Calculated properties

According to PBEsol, CaNiSi2 (calcium nickel silicide) [P63/mmc] (under uniaxial strain of -1% in the [0001] direction) has a V/N of 17 Å³/atom.
According to PBEsol, SnGe3O8 [C2/m] (-1% uniaxial strain along [100]) has a V/N of 10 Å³/atom.
According to r2SCAN+D3(BJ), C8H6N2O2S4 [P-1] has a V/N of 12 Å³/atom. Experiment gives C8H6N2O2S4 (P-1) a volume of 12.81 Å³/atom (298 K, diffraction).
At the PBEsol level, Lu3O4At [P4/mmm] shows a V/N of 17 Å³/atom.
At the HSE06+D3(BJ) level, C12H8AgN5O3 [C2] (at a pressure of 4 GPa) shows a V/N of 9 Å³/atom. Measurements on C12H8AgN5O3 (C2) at ambient pressure find a volume of 11.46 Å³/atom (293 K, diffraction).
According to r2SCAN, Y3GeS2 [C2/c] has a V/N of 23 Å³/atom.
According to PBEsol, Y2OsPt3Si4 [P-4m2] (+2.4% biaxial strain in the (001) plane) has a V/N of 17 Å³/atom.
At the r2SCAN level, Mg2Ni3Si [R-3m] shows a V/N of 13 Å³/atom.